WC run on intermetallic YNi5 (P6/mmm, No. 191) (remark: doubtful: it includes the strain energy of another functional's geometry) finished: formation energy = -0.32 eV/atom [experimental value: formation enthalpy -204.6 kJ/mol (298 K, experimental value quoted from Pasturel et al.)]
PBE run on In2GaPAs2 (Imm2) finished: volume = 26.4 Å³/atom
r2SCAN run on intermetallic PdCoPt3Ni3 (P-4m2, No. 115) (remark: doubtful: it includes the strain energy of another functional's geometry) finished: formation energy = -0.08 eV/atom
PET-MAD-S 1.6+D3(BJ) (machine-learned potential) run on IrNbS (Pmn21) finished: formation energy = -0.51 eV/atom
PBE run on ordered In0.4Ga0.6Sb (C2, No. 5) finished: mean distance from the Sb site to its 4 nearest neighbours = 2.765 Å
PBEsol run on FeCoB2 (P21/m) finished: lattice constant a = 3.899 Å, lattice constant b = 3.034 Å, lattice constant c = 5.511 Å, density = 7.415 g/cm³, mean distance to the nearest neighbour = 1.969 Å, β of the conventional cell = 110.4 °
PBE+U run on EuIr3Pb6 (Cmcm) finished: formation energy = 0.02 eV/atom
PET-OMAD-S (machine-learned potential) run on Cs2Ge2Cl3Br3 (P-4m2, No. 115) finished: lowest optical phonon at the zone centre (negative if imaginary) = -135.9 cm⁻¹
PBE run on L11 CoPt (R-3m), spins alternating (11-20) planes finished: density of states within about 0.4 eV of the Fermi level = 1.832 states/eV per atom, largest spin moment on one atom = 1.503 μB [experimental value: CoPt (P4/mmm): ordered moment 1.7 μB (for Co, on a powder)]
PBE run on Cs2Sn2Br3I3 (Pmmm, No. 47), +1.5% biaxial strain parallel to (001), zero out-of-plane strain (remark: doubtful) finished: energy relative to the unstrained cell = 2.747 meV/atom
r2SCAN run on Ru (Im-3m, No. 229) finished: density of states within about 0.2 eV of the Fermi level = 1.839 states/eV per atom, mean Fermi velocity = 3.923 10⁵ m/s
LDA run on W4S3Se5 (P3m1), P3m1 order with 10% unlike pairs (remark: doubtful: it includes the strain energy of another functional's geometry) finished: energy relative to the P3m1 order with 30% unlike pairs = 3.565 meV/atom